{"compound": "Mg5NiZn4", "space_group": "P4/mmm", "method": "PET-OMat-S (machine-learned potential)", "remark": "without LO-TO splitting", "top zone-centre optical mode [cm^-1]": 295}
{"compound": "(110)-oriented cubic InP surface", "space_group": "F-43m", "system": "10.4 Å thick", "method": "r2SCAN", "ionization energy [eV]": 5.40, "observed": "ionisation energy = 5.85 eV ((110) face, photoemission)"}
{"compound": "CaZrF6", "space_group": "Cmme", "system": "neutral Ca vacancy, 32-atom cell", "method": "r2SCAN", "net spin magnetisation per cell [μ_B]": 2, "maximum local spin moment [μ_B]": 0.473}
{"compound": "CsCuAs", "space_group": "C2/m", "method": "SevenNet-0 (machine-learned potential)", "remark": "without LO-TO splitting", "top zone-centre optical mode [cm^-1]": 256}
{"compound": "K8Na3LiP4", "space_group": "Imm2", "method": "PBEsol", "electron band mass [mₑ]": 0.14}
{"compound": "InAl4As4Sb", "space_group": "R3m", "system": "(11-20) surface, 6.2 Å film", "method": "HISS", "calculated E_gap [eV]": 1.01}
{"compound": "Ga5N2PAs2", "space_group": "Cm", "system": "V_{As}^{0} defect (site 2 of 2), simulation box of 30 atoms", "method": "PBEsol", "remark": "doubtful: the moment doesn't fit the electron count, so bands are partly filled on this k-mesh", "net spin magnetisation per cell [μ_B]": 0.756, "maximum local spin moment [μ_B]": 0.116}
{"compound": "(010)-oriented Te surface", "space_group": "P212121", "system": "12.7 Å thick", "method": "PBEsol", "mean nearest-neighbour distance [Å]": 2.797, "slab thickness between the outermost nuclei [Å]": 11.23, "min. internuclear distance [Å]": 2.750}